DFT results

Compound; Space group; Method; Remark; Computed band gap [eV]; observed
Pd7SnBi2As2; I4/mmm, tetragonal; HSE06 hybrid DFT; -; 0.00; -
CsPbCrF6; Imma, orthorhombic; HSE06 hybrid DFT; -; 4.82; -
AlTi4Se8; F-43m, cubic; r2SCAN meta-GGA; -; 0.00; -
Mg2TaVO6; P21/m, monoclinic; r2SCAN+U; -; 1.47; -
ErYCu2O4; P-3m1, trigonal; HSE06 hybrid DFT; 4f levels left out; 3.96; -
Fr2CdBr2Cl2; I4/mmm, tetragonal; HSE06 hybrid DFT; -; 4.00; -
C14H14CdN4O4; Iba2, orthorhombic; HSE06 hybrid DFT; -; 3.90; -
Pa6UN12; R-3, rhombohedral; HSE06 hybrid DFT; -; 2.77; -
KMgZnBr5; C2/c, monoclinic; HSE06 hybrid DFT; -; 4.77; -
Fe5Sb(PO4)6; P1, triclinic; HSE06 hybrid DFT; -; 2.33; -
CaAuZnSi2; I-4m2; r2SCAN meta-GGA; -; 0.00; -
BaSrSn; Pnma; HSE06 hybrid DFT; -; 0.34; -
BaS3; P-421m, tetragonal; GW (G0W0@r2SCAN); -; 3.03; BaS3 (P-421m): band gap = 2.51 eV (nanostructure, diffuse reflectance)
PbTe3; P4/mmm, tetragonal; HSE06 hybrid DFT; -; 0.00; -
MnNiSb2; P-3m1, trigonal; r2SCAN meta-GGA; -; 0.00; -
Mn3Pd12Al; P4/mmm; r2SCAN meta-GGA; -; 0.00; -
Ta3B2P; P63/mmc, hexagonal; r2SCAN meta-GGA; -; 0.00; -
gahnite (ZnAl2O4); -; HSE06 hybrid DFT; -; 5.99; -
CaPdAs; Pnma; HSE06 hybrid DFT; -; 0.46; -
Li13P4N10Br3; Fm-3m, cubic; HSE06 hybrid DFT; -; 4.74; -
Na3Sc3USe8; R-3m, rhombohedral; HSE06 hybrid DFT; -; 2.12; -
CoNi4Pt3; C2/m, monoclinic; r2SCAN meta-GGA; -; 0.00; -
In3PaBr7; Cm, monoclinic; HSE06 hybrid DFT; -; 2.88; -
RbTlS; P3m1, trigonal; HSE06 hybrid DFT; -; 2.20; -
NaLiCeF6; P-31c, trigonal; r2SCAN meta-GGA; -; 3.37; -
YScAg4; C2/m, monoclinic; r2SCAN meta-GGA; -; 0.00; -
Zn2Ga5; C2/c; r2SCAN meta-GGA; -; 0.00; -
K4HF3; Pm-3m; HSE06 hybrid DFT; -; 5.48; -
W2MoTe4Se2; P3m1, trigonal; HSE06 hybrid DFT; -; 0.41; -
HfTiMn2Ir2Al2; P-4m2, tetragonal; r2SCAN meta-GGA; -; 0.12; -
CaSnN2; Pna21; HSE06 hybrid DFT; -; 2.47; CaSnN2 (R-3m): band gap = 2.3 eV (UV-vis diffuse reflectance)
PtIrO4; Cmmm, orthorhombic; HSE06 hybrid DFT; -; 0.08; -